Calculated properties

Task: estimate the EDIP (force field) result for silicon (Si) (C2/m, monoclinic) (0.5 GPa).
Answer: volume 21.2 Å³/atom
In the lab, Si (Fd-3m) at ambient pressure shows a volume of 20.02 Å³/atom (298 K, diffraction).

Q: What does r2SCAN give for LiNO2 (Imm2, orthorhombic)?
A: The volume is 9.9 Å³/atom.